{"formula": "orthorhombic InGaP2", "sg": "Pmn2_1, No. 31", "xc": "PET-OMAD-S (machine-learned potential)", "volume [A^3/atom]": 22.7}
{"formula": "α-anhydrous cadmium sulfate", "case": "point defect In_{Cd}, site fraction 1/4", "xc": "DFT (LDA)", "remark": "doubtful", "net spin magnetization integrated over the cell [μB]": 0.000, "maximum atom-resolved spin moment [μB]": 0.000}
{"formula": "monoclinic yttrium sesquioxide", "sg": "C2/m, No. 12", "case": "(100) slab, 4.5 Å thick film", "xc": "DFT (r2SCAN)", "computed direct band gap [eV]": 3.604, "experimental value": "bulk Y2O3 (Ia-3): band gap = 5.5 eV"}
{"formula": "TiOCl", "sg": "Pmmn", "case": "sheet, 1 layer", "xc": "r²SCAN+D3(BJ)", "WF [eV]": 5.08}
{"formula": "cubic aluminum trihydride (AlH3)", "sg": "Fd-3m, No. 227", "xc": "PBE+D3", "formation energy [eV atom⁻¹]": -0.02, "experimental value": "formation enthalpy = -7.99 kJ/mol (by differential scanning calorimetry)"}
{"formula": "hexagonal Al2SeS", "sg": "P-6m2, No. 187", "case": "point defect Se_{S}^{0}, 32-site supercell", "xc": "rev-vdW-DF2", "mean radial displacement of the defect's first coordination shell (positive outward) [angstrom]": 0.044, "largest displacement magnitude among host-lattice atoms [angstrom]": 0.045}
{"formula": "monoclinic Ag4SeTe", "sg": "Pc, No. 7", "xc": "PET-MAD-S 1.6 (machine-learned potential)", "remark": "doubtful", "formation energy [eV atom⁻¹]": -0.10}
{"formula": "ZrSnSe4", "sg": "P2/m", "case": "sheet, 1 layer", "xc": "DFT (r2SCAN)", "WF [eV]": 6.09}
{"formula": "half-Heusler TaFeSb", "sg": "F-43m", "case": "(110) surface, 4.2 Å film", "xc": "DFT (PBEsol)", "surface formation energy [J/m2]": 2.20}
{"formula": "orthorhombic TaW", "sg": "Cmmm, No. 65", "case": "(100) slab, 6.4 Å thick film", "xc": "EAM (force field)", "surface formation energy [J/m2]": 2.65}
{"formula": "monoclinic zinc tin trioxide (ZnSnO3)", "sg": "C2/m, No. 12", "case": "(001) slab, 18.0 Å thick film", "xc": "DFT (PBE)", "average nearest-neighbor distance ⟨d_NN⟩ [angstrom]": 1.979, "film thickness measured between the outermost atomic centers [angstrom]": 16.71, "min. internuclear distance [angstrom]": 1.894}
{"formula": "rhombohedral TaNb5N6", "sg": "R32, No. 155", "case": "point defect Bi_{Nb} (site 1 of 3), dopant: Bi, 20%", "xc": "DFT (PBE)", "DOS near E_F (about ±0.4 eV) [states/eV per atom]": 0.337}